Computed values

Pd3Ag3Sn2 [Pmm2] by SevenNet-l3i5 (machine-learned potential) -> incompressibility 114 GPa
TiTaCo6 [P4/mmm, No. 123], +3% (100) biaxial strain by MACE-MPA-0 (machine-learned potential) -> atomic volume 12.2 A^3/atom
HfTa2C3 [C2/m, No. 12], uniaxially strained by +3% along [010] by PET-OMat-S (machine-learned potential) -> energy relative to the unstrained structure 13.50 meV/atom, uniaxial tensile stress (negative in compression) 12.38 GPa
ScBN2 [P-6m2, No. 187] by LDA -> density of states within about 0.2 eV of the Fermi energy 0.427 states/eV per atom, mean Fermi velocity ⟨vF⟩ 1.757 10⁵ m/s
HfTiCSi [R3m, No. 160], +1.5% (0001) biaxial strain by PBE -> density of states within about 0.2 eV of the Fermi energy 0.445 states/eV per atom, mean Fermi velocity ⟨vF⟩ 4.521 10⁵ m/s, energy relative to the unstrained structure 4.329 meV/atom, average in-plane stress (σxx + σyy)/2 (tensile > 0) 3.337 GPa
MgSn3Cd2O6 [P4mm, No. 99], at a pressure of 1.5 GPa by PBE+D3(BJ) -> effective mass of electrons 1.24 mₑ
MoSSe, two-dimensional structure, biaxial strain ε∥ = +3% by GFN1-xTB (tight binding) -> effective mass of electrons 0.55 mₑ
sodium germanate [Cmc2_1, No. 36], cell parameters taken from Na2SiO3 by PBEsol -> low-frequency dielectric constant 5.6
hcp platinum by r2SCAN -> density of states within about 0.2 eV of the Fermi energy 1.541 states/eV per atom, mean Fermi velocity ⟨vF⟩ 3.901 10⁵ m/s
MgCdZnO3 [Cm, No. 8], +1.5% (001) biaxial strain by PBE -> maximum first-shell bond length around zinc 2.058 Å, perpendicular strain ε⊥ along the (001) normal -1.619 %
In3GaTeSe3 [P3m1, No. 156], -1.2% (0001) biaxial strain by PBE+rVV10L (remark: doubtful: the gap is so narrow that the bands may be crossed or inverted) -> calculated minimum direct band gap 0.070 eV
NbCrAlC [P-6m2, No. 187], +2.4% (11-20) biaxial strain by AM05 -> calculated bandgap energy 0.00 eV
Hf3Nb2Al3 [P6_3/mcm, No. 193] by PBE -> density of states within about 0.4 eV of the Fermi energy 0.711 states/eV per atom
Al2PAs [Pmn2_1, No. 31] by GFN1-xTB (tight binding) (remark: without LO-TO splitting) -> highest optical phonon frequency at Γ 406 cm⁻¹
tetragonal tungstic oxide [P4/nmm, No. 129], -1% (110) biaxial strain by WC -> calculated minimum direct band gap 0.577 eV; vs measured: unstrained WO3 (P21/c): smallest direct gap 3.5 eV (direct optical gap, photoelectrochemical)
SnSSe, two-dimensional structure by PW91 (remark: doubtful) -> EA 5.27 eV
cubic perovskite lead hafnate, starting symmetry: Pmmm by PBE -> calculated bandgap energy 2.41 eV; vs measured: PbHfO3 (perovskite, Pbam): band gap 3.4 eV (optical measurement)
SnGe4Pb [P3m1, No. 156] by PBE (remark: doubtful: it includes the strain energy of another functional's geometry) -> E_f 0.13 eV atom⁻¹
CsRbPb2Cl6 [P4/mmm, No. 123] by PBE -> atomic volume 37.9 A^3/atom
L12 ScPd3 [Pm-3m] by PBE -> unit-cell edge length a 4.009 Å, volumetric mass density 9.388 g/cm³, average nearest-neighbor distance ⟨dNN⟩ 2.835 Å; vs measured: a = 3.958 Å (diffraction)
TlInClBr [P4mm], +1% uniaxial strain along [001] by PBE0 -> calculated bandgap energy 3.10 eV
HfSnSSe3, two-dimensional structure, cell parameters taken from HfTiSSe3 by r2SCAN -> density of states within about 0.2 eV of the Fermi energy 0.127 states/eV per atom
titanium nitride iodide, two-dimensional structure by PBE+U -> EA 4.95 eV
BeLa3PS4 [P-43m], +3.6% biaxial strain in the (111) plane by PET-OMAD-S (machine-learned potential) -> atomic volume 25.6 A^3/atom